Hf4AlC2N(0001) surface (P63/mmc)
functional: r2SCAN
surface energy: 2.08 J/m²

NaInTe2 (I4/mcm)
functional: r2SCAN+rVV10
elongation of the equilibrium shape: 2.26
flatness of the equilibrium shape: 1
share of the equilibrium shape on its main form of face: 35 %
mean surface energy of the equilibrium shape: 0.324 J/m²
formation energy of a 5 nm particle: -0.644 eV per atom
sphericity of the equilibrium shape: 0.88

SmMn2Ge2 (I4/mmm), (104) surface
functional: r2SCAN
surface energy: 1.20 J/m²

ordered Mg0.5Hg0.5SiAs2 (I-4), Li-on-Mg substitution
functional: the study of a defect (r2SCAN, against HSE06's band edges)
defect's formation energy in mid-gap, under the growth that favours it: 0.26 eV
defect's formation energy in mid-gap on its cheapest site, under the growth that favours it: 0.26 eV

MgSiAsP (I212121), Au in an interstitial position
functional: a hydrogen-like model (on r2SCAN's band mass)
remark: a hydrogen-like estimate
defect's donor level, below the conduction-band bottom: 0.04 eV
defect's deepest level, from the nearer band edge: 0.04 eV

Sc8Ti9SnB36(0001) surface (R-3m)
functional: r2SCAN
surface energy: 2.98 J/m²

ordered Cd0.875Zn0.125Te (F-43m)
functional: r2SCAN+rVV10
density: 5.72 g/cm³
energy above competing phases: 7 meV/atom
cohesive energy: 2.43 eV/atom

PmAg4Cd(110) surface (F-43m)
functional: r2SCAN
work function: 4.01 eV

orthorhombic PtGe(011) surface
functional: r2SCAN
remark: on (011), C next to Ge, H to Pt
energy of CH4's fragments side by side in r2SCAN: 0.31 eV

AgCd2GaS4 (Pmn21)
functional: HSE06+D3
formation energy: -0.69 eV per atom

BaSi4O9 (P321), O vacancy
functional: r2SCAN, against HSE06's band edges
O vacancy's donor level below the conduction-band bottom: 2.96 eV
defect's deepest level, from the nearer band edge: 2.96 eV

V5S8 (C2/m)
functional: r2SCAN+rVV10
formation energy: -1.22 eV per atom

Td-NbIrTe4 (Pmn21)
functional: r2SCAN+rVV10
elongation of the equilibrium shape: 1.33
flatness of the equilibrium shape: 2.78
share of the equilibrium shape on its main form of face: 53 %
mean surface energy of the equilibrium shape: 0.40 J/m²
formation energy of a 5 nm particle: -0.361 eV per atom
sphericity of the equilibrium shape: 0.74

hexagonal Ni3Sn
functional: r2SCAN
formation energy: -0.13 eV per atom
expt.: formation enthalpy = -93.8 kJ/mol

CaCu2Si2 (I4/mmm)
functional: r2SCAN+rVV10
elongation of the equilibrium shape: 1
flatness of the equilibrium shape: 1.05
share of the equilibrium shape on its main form of face: 39 %
mean surface energy of the equilibrium shape: 1.429 J/m²
formation energy of a 5 nm particle: -0.259 eV per atom
sphericity of the equilibrium shape: 0.95

Sc5Zr4N10 (C2/m), (010) surface
functional: RPBE
adsorption energy of H by RPBE: -0.52 eV